Calculated properties

With DFT (PBE), we obtain for GeHfTa [I4/mmm] an E_form of -0.56 eV per atom. With r2SCAN meta-GGA, we obtain for CdLiPtSc [F-43m] an E_form of -0.68 eV per atom. With r2SCANh, we obtain for Au₃C₆CdKN₆ [P312] a calculated minimum direct band gap of 3.07 eV, a calculated band-gap energy (incl. SOC) of 2.78 eV, a ρ of 4.42 g/cm^3 and an E_hull (compound itself excluded from the hull) of 248 meV atom⁻¹. With r2SCAN meta-GGA, we obtain for MgNiGe [Pnma] a net magnetization of 0.00 μB/atom. Calculations on BeMnO2 [I-42d] with r2SCAN meta-GGA yield a largest atom-resolved magnetic moment of 3.85 μ_B, a μ0M of 0.00 T and an energy advantage of parallel spin alignment over the best alternative arrangement of -296 meV per magnetic atom. Calculations on Ta2NbS6 [P3m1] with r2SCAN+rVV10 yield an average volume per atom of 19.6 A^3/atom. With r2SCAN+rVV10, we obtain for C₇Ho₃Li₅N₁₄ [C2/m] an average volume per atom of 12.6 A^3/atom. With HSE06 hybrid DFT, we obtain for ordered NaTa₀.₅Nb₀.₅O₃ [R3] a calculated band gap of 4.27 eV. Calculations on Li₂O₄Sb₂Th₃ [I4/mmm] with DFT (PBEsol) yield an average volume per atom of 18.0 A^3/atom. Calculations on Pb₆PdTl [I4/m] with r2SCAN meta-GGA yield an average volume per atom of 29.1 A^3/atom. With r2SCAN meta-GGA, we obtain for nickel orthotellurate (Ni₃TeO₆) [Pc] a largest atom-resolved magnetic moment of 1.63 μ_B, a μ0M of 0.23 T and an energy advantage of parallel spin alignment over the best alternative arrangement of -11 meV per magnetic atom. Measurements on Ni3TeO6 (R3) find an ordered moment of 1.93 μB (for Ni, 1.5 K, neutron powder diffraction). Calculations on LaGa2H [P3m1] with DFT (PBE) yield an E_form of -0.60 eV per atom.